Simulation summary

BaSnGe3O9 in P-6c2 by DFT-r2SCAN -> net magnetic moment μ 0.00 μB per atom
Y3Sb2Te in P-3m1 by DFT-r2SCAN -> calculated band-gap energy 0.00 eV
Sc4GeS3 in Cmmm, spin-orbit: if heavy by linear response in r2SCAN -> λ 0.35
Ni8Ru in I4/mmm by r2SCAN+rVV10 -> G 111 GPa, Young's modulus 287 GPa
ZnIn2SnP4 in I-42m by DFT-r2SCAN -> lattice contribution to the thermal conductivity along a at 300 K (Boltzmann transport, r2SCAN functional) 38.25 W/m·K, component of the lattice thermal conductivity tensor along b at 300 K (DFT-r2SCAN, BTE) 38.25 W/m·K, κ_L along c at 300 K (r2SCAN-BTE) 38.95 W/m·K, phonon MFP at 50% of cumulative κ_L at 300 K from the Boltzmann transport equation with r2SCAN 444.1 nm, isotopically pure average lattice thermal conductivity at 300 K (r2SCAN, BTE) 40.95 W/m·K, 4-phonon to total scattering rate ratio for heat-carrying modes (phonon BTE, r2SCAN, 300 K) 19.7 %
NaCrP2S6 in P2_1/c by DFT-r2SCAN -> volume 23.0 Å³ per atom
Ba3OTe2 in Pnma by DFT-HSE06 -> calculated band-gap energy 2.48 eV
Bi3TeS2 in P-3m1 by r2SCAN+rVV10 -> G 18 GPa, Young's modulus 46 GPa
farringtonite-type Co3(PO4)2 by r2SCAN+U -> bulk modulus K 87 GPa [measured: bulk modulus = 75 GPa (farringtonite-type monoclinic, 300 K, high-pressure powder XRD)]
Pt3Cd2 in I4/mmm by DFT-r2SCAN -> formation enthalpy -0.31 eV/atom
Co2FeO4 in Imma by DFT-r2SCAN (remark: without scattering by spins) -> lattice contribution to the thermal conductivity along a at 300 K (Boltzmann transport, r2SCAN functional) 25.68 W/m·K, component of the lattice thermal conductivity tensor along b at 300 K (DFT-r2SCAN, BTE) 22.93 W/m·K, κ_L along c at 300 K (r2SCAN-BTE) 21.89 W/m·K, isotopically pure average lattice thermal conductivity at 300 K (r2SCAN, BTE) 23.54 W/m·K, lattice thermal conductivity along the most conductive direction at 300 K (BTE, r2SCAN) 25.68 W/m·K
Dy2NiAs2 in P63/mmc by DFT-r2SCAN -> formation enthalpy -1.43 eV/atom
Nb10C7 in C2/m by DFT-r2SCAN -> volume 13.0 Å³ per atom
NaCl-type ScBi by DFT-PBEsol -> G 33 GPa, Young's modulus 85 GPa
kesterite Cu2ZnGeS4, temperature: 300, bands: hse06, carriers: electrons, doping: 19 by r2SCAN's bands fitted to HSE06's (with spin-orbit coupling) -> input bandgap (HSE06+SOC) 1.91 eV
TaNb2Al in Cmmm by DFT-r2SCAN -> formation enthalpy -0.16 eV/atom
NiAs-type TiSb, (20-23) surface by DFT-r2SCAN -> surface energy 1.11 J/m^2
La2NiZrO6 in P21/c by r2SCAN+U -> highest magnetic moment on any atom 1.71 μB, μ_0M 0.00 T, energetic preference for ferromagnetism over the lowest-lying alternative ordering -4 meV per magnetic atom
BaCu2SnSe4 in Ama2, temperature: 300 by DFT-HSE06 -> lattice thermal conductivity along the c axis at 300 K (BTE, HSE06) 1.30 W/m·K
Zr2Ni3P3 in Pnma, (001) surface, spin-restricted by DFT-r2SCAN -> surface energy 1.52 J/m^2
Zr4RhSi in Cmmm by DFT-r2SCAN -> formation enthalpy -0.69 eV/atom
ZrAsS in Immm by r2SCAN+rVV10 -> G 73 GPa, Young's modulus 179 GPa
ScAlCO in R-3m, temperature: 900, bands: hse06, carriers: electrons, doping: 19 by AMSET without the carriers' screening of phonons (r2SCAN's bands fitted to HSE06's, with spin-orbit coupling) -> AMSET-calculated electron mobility μ_e at 900 K 15 cm² V⁻¹ s⁻¹, μ_e (AMSET, 900 K, second-best axis) 22 cm² V⁻¹ s⁻¹, relative contribution of polar optical phonons to electron scattering in the pure crystal at 900 K 98 %, intrinsic electron–polar-phonon scattering rate at 900 K 219.4 per ps, AMSET carrier mobility at an n-type doping level of 10¹⁹ cm⁻³ and T = 900 K 14 cm² V⁻¹ s⁻¹, electrical conductivity σ calculated with AMSET for 10¹⁹ cm⁻³ electron doping at 900 K 22 S/cm
Fe3Co4Ge2 in P-3m1 by DFT-r2SCAN -> calculated band-gap energy 0.00 eV
TaVGeC in P-3m1 by DFT-r2SCAN -> formation enthalpy -0.51 eV/atom
BeCdSn2As4 in I-4 by DFT-r2SCAN -> crystallographic density D_x 5.44 g/cm3, E_compound − E_competing phases 23 meV/atom, cohesive energy (E_coh) 3.06 eV/atom
Nd2CoN3 in Immm by DFT-r2SCAN (remark: 4f moments left out) -> net magnetic moment μ 0.35 μB per atom
BaGa2SiSe6 in P1 by r2SCAN+rVV10 -> lattice thermal conductivity along the most conductive direction at 300 K (BTE, r2SCAN) 0.99 W/m·K
Ba4Fe2Se4I5 in I4/m by DFT-r2SCAN -> formation enthalpy -1.69 eV/atom
VFe3Al2 in P-3m1 by DFT-r2SCAN (remark: the magnetic order is undecided) -> highest magnetic moment on any atom 2.03 μB, μ_0M 0.00 T, absolute spin polarisation at the Fermi level 0.00 %
K2Hf2S5 in C2/c by r2SCAN+rVV10 -> bulk modulus K 33 GPa
Cu2SiS3 in Cmc2_1 by Boltzmann equation in r2SCAN+rVV10 -> fractional contribution of intermode tunnelling to κ_ph at T = 300 K from the phonon Boltzmann equation in r2SCAN 2.00 %, ratio of κ_L in the most conductive direction to that in the least conductive at 300 K (Boltzmann transport, r²SCAN) 1.13, smallest eigenvalue of the κ_L tensor at 300 K (r2SCAN-BTE) 6.15 W/m·K, mean relative phonon linewidth at 300 K (BTE, r2SCAN) 2.60 %, average κ_L at 300 K (BTE, r2SCAN) 6.44 W/m·K [measured: thermal conductivity = 2.3 W/(m K) (high-temperature form, 300 K)]